Simulation summary

Ir2Si3 (space group P63/mmc, #194) by DFT (r2SCAN) -> volume per atom 15.2 Å^3/atom
MgSe (space group P63/mmc, #194), temperature: 300 by Boltzmann equation in PET-MAD, on a structure that the potential relaxed and DFT didn't -> coherence fraction κ_C/κ_L at room temperature (MLIP, BTE) 1.27 %, four-phonon scattering fraction for heat-carrying phonons at room temperature (BTE, MLIP) 15.8 %, cutoff MFP giving half of the total lattice thermal conductivity at room temperature by the BTE with a machine-learned force field 43.0 nm, κ_lat (a axis, 300 K, MLIP-BTE) 6.12 W/(m K), phononic thermal conductivity κ_ph parallel to the crystallographic b axis at room temperature from the BTE with a machine learning potential (MLP) 6.12 W/(m K), lattice thermal conductivity along the c axis at room temperature (BTE, MLIP) 12.31 W/(m K)
MgSi10C10 (space group P3m1, #156) by hybrid DFT (HSE06) -> computed bandgap energy 1.91 eV
Mn9CoZn2N12 (space group Fmmm, #69) by DFT (r2SCAN) -> volume per atom 9.1 Å^3/atom
CdZnSnTe4 (space group I-4) by DFT (r2SCAN) -> volumetric mass density 5.59 g/cm³, energy relative to the most stable decomposition products 10 meV atom⁻¹, atomisation energy per atom 2.51 eV/atom
MoSi2N4 (space group P63/mmc, #194), (0001) face by r2SCAN+rVV10 -> surface energy 0.23 J/m^2
LiNbO3-type ZnTiO3 (space group R3c) by QSGW -> computed bandgap energy 5.80 eV; vs experiment: ZnTiO3 (R-3): band gap 3.1 eV
GaNiV (space group F-43m, #216) by DFT (r2SCAN) -> volumetric mass density 7.10 g/cm³, energy relative to the most stable decomposition products 93 meV atom⁻¹, atomisation energy per atom 4.31 eV/atom
CaScTaNbO3N3 (space group R3), (01-12) surface by DFT (r2SCAN) -> surface energy 1.44 J/m^2
KBa3AgHgSb2 (space group Pmm2), (011) surface by DFT (r2SCAN) -> surface energy 0.39 J/m^2
Al2ScLi (space group F-43m, #216) by r2SCAN+rVV10 -> formation enthalpy -0.20 eV/atom
Li3B5O8(OH)2 (space group P41212) by DFT (r2SCAN) -> volume per atom 8.4 Å^3/atom; vs experiment: volume 8.54 Å³/atom (diffraction)
K2Mg4SiAs2 (space group I4/mmm), temperature: 300 by Boltzmann equation in PET-MAD, on a structure that the potential relaxed and DFT didn't -> coherence fraction κ_C/κ_L at room temperature (MLIP, BTE) 3.77 %, four-phonon scattering fraction for heat-carrying phonons at room temperature (BTE, MLIP) 11.7 %, cutoff MFP giving half of the total lattice thermal conductivity at room temperature by the BTE with a machine-learned force field 26.7 nm, κ_lat (a axis, 300 K, MLIP-BTE) 6.04 W/(m K), phononic thermal conductivity κ_ph parallel to the crystallographic b axis at room temperature from the BTE with a machine learning potential (MLP) 6.04 W/(m K), lattice thermal conductivity along the c axis at room temperature (BTE, MLIP) 1.63 W/(m K)
MgNb6O16 (space group P1), wavelength: 589 by HSE06 with independent particles, at long wavelengths -> n(0) (HSE06, IPA) 2.20, static-limit birefringence Δn(0) at the HSE06 independent-particle level 0.175
PbLuDy2B (space group P4/mmm, #123) by DFT (r2SCAN) -> formation enthalpy -0.54 eV/atom
SrGeN2 (space group P21/c), gap: HSE06, wavelength: 193, period: 100, width: 30, height: 150 by an index that was given by hand (remark: with an index that was given by hand) -> wire-grid PER at 193 nm 59.5 dB, pass-axis transmittance of the wire grid at 193 nm 28 %, film refractive index at 193 nm 2.21, thin-film extinction coefficient (k) at λ = 193 nm 1.18
Rb2ZnAlAs2Br (space group P3m1) by hybrid DFT (HSE06) -> computed bandgap energy 0.97 eV
AlSiS (space group R-3m, #166), temperature: 300 by Boltzmann equation in r2SCAN+rVV10 -> r²SCAN+rVV10 κ_l,avg at room temperature 28.4 W/(m K), lattice contribution to the thermal conductivity along the least conducting axis at room temperature, calculated by solving the BTE with the r²SCAN functional 3.27 W/(m K), ratio of largest to smallest principal lattice thermal conductivity at room temperature from the phonon Boltzmann equation at the r²SCAN level 12.53, mean fractional phonon linewidth at room temperature from r²SCAN Boltzmann transport calculations 0.50 %, r2SCAN BTE coherent share of κ_lat at room temperature 0.00 %
GaB4N4 (space group P-6m2, #187) by r2SCAN+rVV10 -> reflectivity difference ΔR between polarisations at λ = 1550 nm 80 points
NbTlI6 (space group R3, #146), (11-23) face by r2SCAN+rVV10 -> surface energy 0.18 J/m^2
Bi2SeS2 (space group R3m, #160) by r2SCAN+rVV10 -> formation enthalpy -0.43 eV/atom
monoclinic TaInO4 by r2SCAN, at 300 K with vibrations -> r2SCAN volume at room temperature including vibrational effects 12.18 Å^3/atom; vs experiment: volume 11.98 Å³/atom (diffraction)
NaIO3 (space group R3c, #161), temperature: 300 by DFT (r2SCAN) -> largest principal value of the r2SCAN BTE lattice thermal conductivity tensor at room temperature 1.21 W/(m K), isotopically pure average lattice thermal conductivity at room temperature (r2SCAN, BTE) 1.19 W/(m K), proportion of heat-carrying phonon scattering due to four-phonon interactions in an r2SCAN BTE calculation at room temperature 16.0 %, phonon mean free path at which the normalized cumulative κ_L reaches 0.5 (BTE with r2SCAN, T = 300 K) 7.2 nm, a-axis lattice thermal conductivity at room temperature (r2SCAN, phonon BTE) 1.18 W/(m K), r2SCAN lattice thermal conductivity κ_L in the b direction at room temperature from the phonon Boltzmann equation 1.18 W/(m K)
Pb2Ba (space group Pnma, #62) by DFT (r2SCAN) -> bulk modulus 21 GPa